Calculated properties

1. NbNi (#166): r²SCAN (remark: the magnetic order is undecided) magnetic moment 0.13 μ_B/atom
2. tetragonal calcium wolframate: HSE average volume per atom 13.2 Å^3/atom [observed: volume 13.02 Å³/atom (298 K, diffraction)]
3. Mg₂HfSn₃I₁₄ (#1): HSE calculated energy band gap 2.33 eV
4. TiNi₄Cd (#216): r²SCAN compression modulus 185 GPa
5. KBiO₃ (potassium bismuthate) (#182): r2SCAN+rVV10 density 5.81 g/cc, energy above the convex hull of competing phases 8 meV per atom, energy of cohesion 3.71 eV/atom
6. Cu2NiSiS4 (Fmm2), (011) surface: r²SCAN specific surface energy 0.64 J m⁻²
7. Sr₃(BO₃)₂ (strontium orthoborate) (#167): HSE calculated minimum direct energy gap 6.32 eV
8. Rh₅AsP₂ (#139): r²SCAN shear modulus G 57 GPa, Young's modulus (Y) 153 GPa
9. K2CdO2 (C2/c): r²SCAN magnetic moment 0.00 μ_B/atom
10. ScNb₃O₆(0001) slab (#182): r²SCAN (remark: may be polar) specific surface energy 2.19 J m⁻²
11. Zr₃AlSi₅(130) slab (#63): r²SCAN specific surface energy 1.79 J m⁻²
12. InRh12Sb10Se13 (P3), (10-11) surface: RPBE DFT (RPBE) adsorption energy for H* -0.12 eV
13. Li₁₂Zr₂₆N₃₉ (#147): r²SCAN compression modulus 136 GPa
14. CaSnTe2 (R-3m): HSE06 with spin-orbit coupling ΔE_g (smallest vertical gap minus band gap, HSE06 with SOC) 0.00 eV, E_g(HSE06) − E_g(HSE06+SOC) 0.20 eV
15. Ca₃WO₆ (tricalcium tungstate) (#148): r²SCAN surface energy weighted by Wulff facet area fractions 1.06 J m⁻², percentage area of the main crystallographic form in the equilibrium habit 40 %, Wulff shape flatness 1, Wulff shape elongation 1, sphericity of the Wulff shape 0.95, nanoparticle formation energy (size 5 nm) -2.951 eV/atom
16. Cr₇IrNb₈O₃₂ (#2): r2SCAN+U (remark: the magnetic order is undecided) largest local moment 2.43 μ_B, μ_0M_s 0.07 T, min(E_non-FM) − E_FM -6 meV per magnetic atom